Calculated properties

monoclinic Al<sub>2</sub>Se<sub>5</sub>Sn<sub>2</sub> [C2/m] was studied in r2SCAN+rVV10, where its Pugh's ratio B/G equals 2.80, its longitudinal sound velocity equals 3.15 km/s, its shear-wave speed c<sub>s</sub> equals 1.55 km/s, its average elastic wave velocity v<sub>m</sub> equals 1.74 km/s, its Debye temp. equals 168 K and its minimum lattice thermal conductivity equals 0.37 W/(m·K).
triclinic C<sub>26</sub>H<sub>32</sub>Cl<sub>4</sub>N<sub>4</sub>O<sub>2</sub>Pt [P-1] was studied in r2SCAN+rVV10, where its cohesive energy with SOC equals 4.65 eV/atom.
Within r2SCAN+rVV10, AgMn2Te4 [Fd-3m] is found to have a μ_Ag of -0.06 Bohr magnetons, a μ_Mn of 3.92 Bohr magnetons and a μ_Te of -0.17 Bohr magnetons.
tetragonal Ca<sub>3</sub>Mg<sub>4</sub>Sc [P4/mmm] was studied in r²SCAN, where its average QTAIM charge of Ca equals 1.19 e, its average QTAIM charge of Sc equals 0.78 e and its average QTAIM charge of Mg equals -1.09 e.
Within r2SCAN+rVV10, francisite-type BiBrCu<sub>3</sub>O<sub>8</sub>Se<sub>2</sub> is found to have a closest Se–O contact distance of 1.69 Å, a closest Cu–O contact distance of 1.92 Å, a closest Bi–O contact distance of 2.27 Å and a closest Cu–Br contact distance of 3.09 Å.
orthorhombic Ca<sub>2</sub>LaRu [Cmcm] was studied in r2SCAN+rVV10, where its real part of the dielectric function at 633 nm equals -1.4 and its ε″(633 nm) equals 16.
tetragonal AlCuVZn [P4mm] was studied in r²SCAN, where its total magnetic moment per atom equals 0.00 μ_B/atom.
Within r2SCAN+U, tetragonal La<sub>2</sub>Ni<sub>2</sub>O<sub>5</sub> [P4<sub>2</sub>/m] is found to have a band-gap shift per unit pressure of 12.1 meV/GPa, a calculated volumetric deformation potential of the energy gap of -1.76 eV, a calculated V(∂E<sub>g</sub>^dir/∂V) of -1.79 eV and a modulus of hydrostatic compression of 146 GPa.
Within r²SCAN, orthorhombic AlCuGaZr [Pmmm] is found to have a V/N of 16.1 Å^3/atom.
LaYBiAs [R3m] was studied in r2SCAN+rVV10, where its V/N equals 30.1 Å^3/atom.
Within r²SCAN, RhAuZn4 [Immm] is found to have a bandwidth of hyperbolic dispersion of 0.46 eV and an average interband ε₂ between 800 and 2500 nm of 40.
Within r²SCAN, triclinic Ag<sub>6</sub>AuF<sub>12</sub> [P-1] is found to have a stiffness matrix element C<sub>11</sub> of 79.1 GPa, a stiffness matrix element C<sub>12</sub> of 39.2 GPa, a stiffness matrix element C<sub>13</sub> of 47.5 GPa, a stiffness matrix element C<sub>22</sub> of 49.2 GPa, a stiffness matrix element C<sub>23</sub> of 36.5 GPa and a stiffness matrix element C<sub>33</sub> of 68.1 GPa.
Within r²SCAN, LiAlGe [F-43m] is found to have a conduction-band effective mass of 0.26 mₑ.
Within r²SCAN, tetragonal BaGaPdZn<sub>2</sub> [P4/mmm] is found to have a reflectivity (450 nm) of 58 %, a reflectivity (550 nm) of 57 %, a reflectivity (633 nm) of 55 % and a reflectivity (650 nm) of 54 %.
monoclinic Br<sub>6</sub>In<sub>2</sub>MnSn [P2<sub>1</sub>/c] was studied in r2SCAN+U+rVV10, where its V/N equals 31.0 Å^3/atom.
hexagonal In<sub>3</sub>Pt<sub>3</sub>Sr [P6<sub>3</sub>/m] was studied in r²SCAN, where its real part of the dielectric function at 633 nm equals -6.8 and its ε″(633 nm) equals 15.
Within r²SCAN, hexagonal CaCuSb [P-6m2] is found to have a formation enthalpy of -0.77 eV/atom.
monoclinic LaNpO<sub>5</sub> [C2/c] was studied in r²SCAN, where its total magnetic moment per atom equals 0.00 μ_B/atom.
monoclinic LaMgO<sub>6</sub>SrTa [Pc] was studied in r²SCAN, where its band-gap shift per unit pressure equals 3.9 meV/GPa, its calculated volumetric deformation potential of the energy gap equals -0.59 eV, its calculated V(∂E<sub>g</sub>^dir/∂V) equals -0.59 eV and its modulus of hydrostatic compression equals 149 GPa.
Within r²SCAN, rhombohedral Pd<sub>4</sub>ScSn<sub>2</sub>Y [R-3m] is found to have a spectral position of the reflectivity minimum of 440 nm and a reflectance at the dip of 32 %.
tetragonal Na<sub>2</sub>Np<sub>2</sub>O<sub>7</sub>Rb [I4/mmm] was studied in r²SCAN, where its conduction-band effective mass equals 2.80 mₑ.
Na2SrMg(PO4)2 [C2/c] was studied in r²SCAN, where its shear modulus equals 56.8 GPa, its Young's modulus E equals 141 GPa, its Poisson ratio (ν) equals 0.24, its crystal density equals 3.57 g/cm³, its modulus of hydrostatic compression equals 88.9 GPa and its A^U equals 0.10.
Within r2SCAN+rVV10, C4H2O4N2 [P21/c] is found to have a V/N of 9.4 Å^3/atom. Measurements on it find a volume of 10.12 Å³/atom (293 K, diffraction).
LiMnF4·H2O [Pnma] was studied in r2SCAN+U, where its stiffness matrix element C<sub>44</sub> equals 34.2 GPa, its stiffness matrix element C<sub>55</sub> equals 45.4 GPa and its stiffness matrix element C<sub>66</sub> equals 23.2 GPa.